Within DFT (PBEsol), Mg₄Ge₄Te₃SSe₄ (space group P1, No. 1) is found to have a ΔE_f of -0.6 eV per atom. Within DFT (r2SCAN), Mg₄Pd₃In (space group P4/mmm, No. 123) (uniaxially strained by -1.2% along [001]) is found to have a V/N of 17 Å3/atom. CoNiFe₆ (space group Cmmm, No. 65) (shear strain of +6.75% between the [010] and [100] directions) was studied in r2SCAN+rVV10, where its magnetic moment equals 2.3 μ_B/atom. K₂UO₄ (space group I4/mmm, No. 139) (+2% biaxial strain parallel to (100)) was studied in DFT (PBEsol), where its V/N equals 18 Å3/atom. When unstrained K2UO4 (I4/mmm) is measured, the volume is 17.62 Å³/atom (diffraction). Within DFT (r2SCAN), Sc₃Pd₂Al₄ (space group P-6, No. 174) (with the lattice vectors of Sc₃Pd₂In₄) is found to have a mean nearest-neighbour (NN) spacing of 2.760 Å and an average distance from the Al site to its first coordination shell of 2.891 Å. cubic KTaO₃ (shear strain of +2.25% between the [110] and [001] directions) was studied in DD-RSH-CAM, where its theoretical E_g^dir equals 4.874 eV. In experiments on unstrained KTaO3 (Pm-3m), the smallest direct gap is 4.35 eV (single crystal, spectroscopic ellipsometry). Zr2WReS8 (space group Pmm2) (+4.5% shear strain between [100] and [001]) was studied in r2SCAN+rVV10, where its density of states within about 0.4 eV of the Fermi energy equals 0.347 states/eV per atom, its strain energy E_s equals 5.597 meV/atom and its σ_shear equals 2.017 GPa. C₄H₄O₂ (space group P2₁, No. 4) (at 1.5 GPa) was studied in r2SCAN+D3(BJ) (remark: doubtful: two programs disagree under rVV10), where its harmonic mean of the directional hole effective masses equals 2.846 m₀. Within MS-B86bl, Rh₂Pt₄In₇Sn (space group Pm, No. 6) is found to have a density of states within about 0.4 eV of the Fermi energy of 0.485 states/eV per atom. ZrV₅Cr₂ (space group I4/mmm, No. 139) was studied in SevenNet-l3i5 (machine-learned potential), where its ΔE_f equals 0.1 eV per atom. Within SCAN+rVV10, TaWSSe₃ (space group P-3m1, No. 164) (at 8 GPa) is found to have a density of states within about 0.4 eV of the Fermi energy of 0.329 states/eV per atom. Within DFT (r2SCAN), Ti₂Rh₂Co₂ZnAl (space group Imma, No. 74) is found to have a V/N of 13 Å3/atom. Within AM05, NbCo₂B₄ (space group Immm, No. 71) (remark: doubtful: it includes the strain energy of another functional's geometry) is found to have a ΔE_f of -0.6 eV per atom. HgZn₆Te₇ (space group R3m, No. 160) was studied in MACE-MPA-0 (machine-learned potential), where its lowest optical phonon frequency at Γ (imaginary shown as negative) equals 19.08 1/cm. Sc₂InAuSe₄ (space group P2/m, No. 10) was studied in PET-MAD-S 1.6 (machine-learned potential) (remark: without LO-TO splitting), where its maximum zone-center phonon frequency (no LO-TO splitting) equals 291 1/cm. LuIn₂ (space group P6/mmm, No. 191) was studied in r2SCAN+SOC, where its density of states within about 0.4 eV of the Fermi energy equals 0.360 states/eV per atom. Within hybrid DFT (HSE06), BaGa2GeO6 (space group R-3) (R-3 order with 33% unlike pairs) is found to have a mass density of 5.156 g/cm^3, a mean nearest-neighbour (NN) spacing of 1.972 Å, an a-axis length of 5.060 Å and a c of 38.82 Å. C₈H₄N₂ (space group P2₁/c, No. 14) (at 1.5 GPa) was studied in GW (G0W0 from r2SCAN), where its theoretical E_g^dir equals 5.429 eV. Re2O2BrCl3 (space group C2) was studied in rev-vdW-DF2, where its V/N equals 20 Å3/atom. Y₅O₇ (space group C2/m, No. 12) (uniaxially strained by +4.5% along [010]) was studied in HISS, where its theoretical bandgap equals 0.0 eV. Within DFT (PBEsol), In₄Sb₃Se (space group Pmm2, No. 25) (with the lattice vectors of Sc₄Sb₃Se) is found to have a density of states within about 0.2 eV of the Fermi energy of 0.377 states/eV per atom. Within DFT (PBEsol), cubic Laves phase LaAl2 (space group Fd-3m) is found to have a V/N of 22 Å3/atom. Within DFT (r2SCAN), RhNi₃Cu₄ (space group I4/mmm, No. 139) (at 15 GPa) is found to have a magnetic moment of 0.2 μ_B/atom. Co5GaAl4 (space group P4/mmm) was studied in DFT (PBEsol), where its density of states within about 0.2 eV of the Fermi energy equals 0.502 states/eV per atom, its arithmetic mean of the Voigt and Reuss shear moduli equals 114.8 GPa, its Young's modulus (Voigt–Reuss–Hill average) equals 288.0 GPa, its C11 equals 299.5 GPa, its C12 equals 144.5 GPa and its C13 equals 142.4 GPa.